First-principles data

1. SrAg3Sb2 (C2/m): r²SCAN V/N 25 A^3/atom
2. SrPd4Sb2 (P4_2/mnm): r²SCAN V/N 20 A^3/atom
3. CrNb8Mo3O32 (P1), (01-2) surface, no spin: r²SCAN E_surf 0.5 J/m2
4. AgCu8B8C31N32 (Cm): HSE06 computed bandgap 1.3 eV
5. Pd8Cu2In (C2/m), interstitial H: r²SCAN binding energy of a single interstitial H atom 0.14 eV, volume occupied by a single inserted H atom 2.5 Å3, change in total magnetic moment of the cell on adding one H atom 0.00 μ_B
6. Mg2Rh (I4/mmm): r2SCAN+rVV10 total magnetic moment per atom 0.0 μB/atom
7. Be31CoO32 (Fmm2): r2SCAN0 computed bandgap 6.9 eV
8. YWN2 (P-1): HSE06 computed minimum direct band gap 0.76 eV, computed band gap including spin-orbit coupling 0.29 eV
9. Cs2CdBr4 (Pnma): HSE06 computed minimum direct band gap 4.55 eV, computed band gap including spin-orbit coupling 4.45 eV
10. chalcopyrite-type ZnSnSb2, neutral zinc monovacancy: r2SCAN+rVV10 total magnetic moment difference (cell with one vacancy minus perfect cell) 0.00 μ_B
11. double perovskite Sr2CaWO6 (P2_1/c): r²SCAN compression modulus 128 GPa
12. Hf3Ni4As4 (Immm), (110) surface plane, slab: large: r²SCAN ΔE_ads(CO) at the r²SCAN level -1.289 eV
13. Ti2Nb5Mo4 (C2/m): r²SCAN minimum swap energy ΔE_swap over pairs of unlike atoms -0.12 eV
14. VFe4Co (P4/mmm), (102) surface plane: r²SCAN E_surf 2.8 J/m2
15. TmFe2B2 (I4/mmm), (001) surface plane: RPBE DFT (RPBE) adsorption energy for H* -0.70 eV, energy of adsorption of OH (GGA-RPBE) -1.81 eV, H adsorption energy minus OH adsorption energy (RPBE) 1.10 eV
16. Eu3Ti2O5 (Immm), (001) surface plane: r²SCAN (remark: on (001), with the saddle 1.52 eV below the gas) r2SCAN CO2(g) dissociative chemisorption barrier 0.00 eV
17. SbPO4 (P2_1/m): the RPA on parting layers (on PBEsol's orbitals, with r2SCAN+rVV10's spacing and relaxation) RPA interlayer binding energy 28.7 meV Å⁻²
18. Mg3Hg12WS16 (I-43m): r2SCAN+rVV10 computed bandgap 0.0 eV
19. UWC2 (Pnma): r2SCAN+rVV10 largest local moment 0.97 μ_B, Js 0.00 T, spin polarization ratio at the Fermi energy (absolute value) 0.00 %, lowest energy among non-FM spin configurations, referenced to FM -6 meV per magnetic atom
20. Ca4TiN4 (P-1): r2SCAN+rVV10 V/N 16 A^3/atom [lab value: volume = 15.77 Å³/atom (diffraction)]
21. Fe13Co3 (P4/mmm), (110) surface plane: RPBE DFT (RPBE) adsorption energy for O* -0.64 eV, DFT (RPBE) adsorption energy for C* 1.23 eV, difference in energy of adsorption (C minus O) at the GGA-RPBE level 1.88 eV
22. Ni5IrGa2 (Pbam): r²SCAN total magnetic moment per atom 0.3 μB/atom
23. KLaS2 (R-3m): HSE06 computed bandgap 3.5 eV [lab value: KLaS2 (R-3m): optical gap = 3.82 eV (at room temperature, from the photoluminescence excitation spectrum, on a lightly Eu-doped single crystal)]
24. w-InN: r2SCAN+rVV10 E_f -0.2 eV atom⁻¹ [lab value: formation enthalpy = -4.6 kcal/mol, or -0.0997 eV/atom (wurtzite, 298 K)]